Calculated properties

According to MACE-MPA-0 (machine-learned potential), Cu10AlIn [P-62m] (1 + 1 superlattice) has an atomic volume of 12.9 Å³/atom.

At the DFT-PBEsol level, MoFePt2 [P4/mmm] shows an atomic volume of 14.2 Å³/atom.

According to DFT-r2SCAN, tetragonal Mo2B [I4/mcm] has an atomic volume of 12.1 Å³/atom. As measured, it has a volume of 12.15 Å³/atom (diffraction).

At the PET-OMat-S (machine-learned potential) level, CuCoF4 [P-421m] (2 + 2 superlattice) shows an atomic volume of 11.8 Å³/atom.

According to MACE-MPA-0 (machine-learned potential), Ni3W [P4/mmm] has an atomic volume of 12.2 Å³/atom.

According to PET-OMat-S (machine-learned potential), VTiN2 [R-3m] (4 + 4 superlattice) has an atomic volume of 9.2 Å³/atom.

According to MACE-MPA-0 (machine-learned potential), Ag2PbS3 [Cmc21] has an atomic volume of 25.9 Å³/atom.

According to PET-MAD-S 1.6 (machine-learned potential), InCuSeS [Pm] (2 + 2 superlattice) has an atomic volume of 22.8 Å³/atom.

At the rev-vdW-DF2 level, MnPtSe4 [C2/m] shows an atomic volume of 20.5 Å³/atom.

At the DFT-PBEsol level, Zn2Sn2Ge2P2BiAs [P1] (2 + 2 superlattice) shows an atomic volume of 22.7 Å³/atom.

At the DFT-HSE06 level, PdB [Pnma] shows an atomic volume of 10.4 Å³/atom.

According to OFR2, ScInO3 [R3c] has an atomic volume of 12.2 Å³/atom.

According to DFT-r2SCAN, GaAgLiBa [P21/m] (2 + 2 superlattice) has an atomic volume of 26.5 Å³/atom.

At the MACE-MPA-0 (machine-learned potential) level, Ni5Ti [Cmmm] shows an atomic volume of 11.5 Å³/atom.

At the PET-OMat-S (machine-learned potential) level, RuTaSi [P-6m2] shows an atomic volume of 15.0 Å³/atom.

According to DFT-PBEsol, MnVRh2 [P4/mmm] (2 + 2 superlattice) (remark: not the ground state) has an atomic volume of 12.8 Å³/atom.

At the DFT-PBEsol level, Be8CoIrAl2 [P-4m2] (2 + 2 superlattice) shows an atomic volume of 9.1 Å³/atom.

At the DFT-PBEsol level, Ga3Al3N3P2As [Pm] (1 + 1 superlattice) shows an atomic volume of 15.2 Å³/atom.

At the SevenNet-0 (machine-learned potential) level, Pd5Ru [Cmmm] shows an atomic volume of 15.2 Å³/atom.

At the r²SCAN+SOC level, Pt3Ta [P-6m2] shows an atomic volume of 15.9 Å³/atom. In experiments on Pt3Ta (Pmmn), the volume is 15.39 Å³/atom (diffraction).

According to DFT-HSE06, ordered ZnSe0.5S0.5 [P-4m2] (4 + 4 superlattice) has an atomic volume of 21.5 Å³/atom.

At the PET-MAD-S 1.6 (machine-learned potential) level, IrLaAs [I41md] shows an atomic volume of 22.1 Å³/atom.

At the DFT-r2SCAN level, CuNiLaSi2 [P4/nmm] shows an atomic volume of 16.5 Å³/atom.

According to DFT-PBEsol, epsilon-triiron nitride has an atomic volume of 9.7 Å³/atom. Experimentally, Fe3N (P6322) has a volume of 10.58 Å³/atom (diffraction).